First-principles data

- wurtzite InSb [P63mc, No. 186]: PET-OMAD-S+D3(BJ) (machine-learned potential) Hill shear modulus 18.07 GPa, Young's modulus (Voigt–Reuss–Hill average) 47.43 GPa, elastic stiffness c11 67.41 GPa, elastic stiffness c12 32.39 GPa, elastic stiffness c13 25.54 GPa, elastic stiffness c33 77.14 GPa; vs experiment: InSb (zincblende, F-43m): shear modulus = 24.2 GPa (isotropic polycrystal average), Young's modulus = 61.9 GPa (isotropic polycrystal average)
- Li2Ca [Fd-3m, No. 227]: WC density of states N(E) averaged over approximately E_F ± 0.2 eV 0.826 states/eV per atom
- Pt2ZnSn [F-43m, No. 216], pressure: 8 GPa: DFT (PBEsol) unit cell dimension a 6.295 Å, density ρ 15.29 g/cm3, mean nearest-neighbour distance 2.726 Å, minimum first-shell coordination distance d_min of Sn 2.726 Å, d_max from Sn to its first coordination shell 2.726 Å, dilatation ΔV/V -4.327 %
- GeTiO4 [Cmmm]: DFT (PBE) theoretical E_g (direct) 1.254 eV
- cubic BaZrO3 [Pm-3m]: GW (G0W0 from PBE) theoretical band gap 4.59 eV; vs experiment: band gap = 5.3 eV (cubic perovskite)
- TaZr2TiO8 [C2/m]: DFT (PBEsol) (remark: doubtful) density of states N(E) averaged over approximately E_F ± 0.4 eV 0.301 states/eV per atom, near-E_F spin polarization 62.22 %
- Al2O2Se [I4/mmm, No. 139]: DFT (PBEsol) density ρ 4.468 g/cm3, mean nearest-neighbour distance 2.125 Å, unit cell dimension a 3.422 Å, unit-cell edge length c 10.47 Å, average distance from the Al site to its 4 nearest neighbors 1.905 Å
- Co2FeTl [Fm-3m]: r2SCAN+rVV10 (remark: doubtful) density of states N(E) averaged over approximately E_F ± 0.2 eV 0.615 states/eV per atom, near-E_F spin polarization -46.98 %
- HfTiSi2 [Pmc21], -3% uniaxial strain along [010]: MACE-MPA-0 (machine-learned potential) average volume per atom 15.7 A^3/atom
- Ge5Si [I-4m2, No. 119]: PBEsol+SOC theoretical E_g (direct) 0.368 eV
- cubic perovskite CaZrO3: DFT (PBEsol) theoretical E_g (direct) 3.554 eV
- Mn5Si3 [P63/mcm, No. 193], uniaxial ε_[11-20] = +2%, ε_⊥ = 0: DFT (PBEsol) density of states N(E) averaged over approximately E_F ± 0.4 eV 1.202 states/eV per atom, uniaxial tensile stress (negative in compression) 8.701 GPa
- rutile-type ZrO2 [P42/mnm, No. 136], (001) plane strained biaxially by +3.6%: PET-MAD-S 1.6 (machine-learned potential) average volume per atom 13.5 A^3/atom; vs experiment: unstrained ZrO2 (P21/c): volume = 11.74 Å³/atom (diffraction)
- Sc4GaN5 [R-3m, No. 166], using the Sc4InN5 cell parameters: DFT-LDA directionally averaged hole effective mass (harmonic mean) 0.651 mₑ
- cubic CsO4Cl: GLLB-SC theoretical E_g (direct) 9.831 eV
- BaGe [Cmcm], -1% uniaxial strain along [001]: DFT (PBE) DOS at the Fermi level 0.364 states/eV per atom, uniaxial tensile stress (negative in compression) -0.461 GPa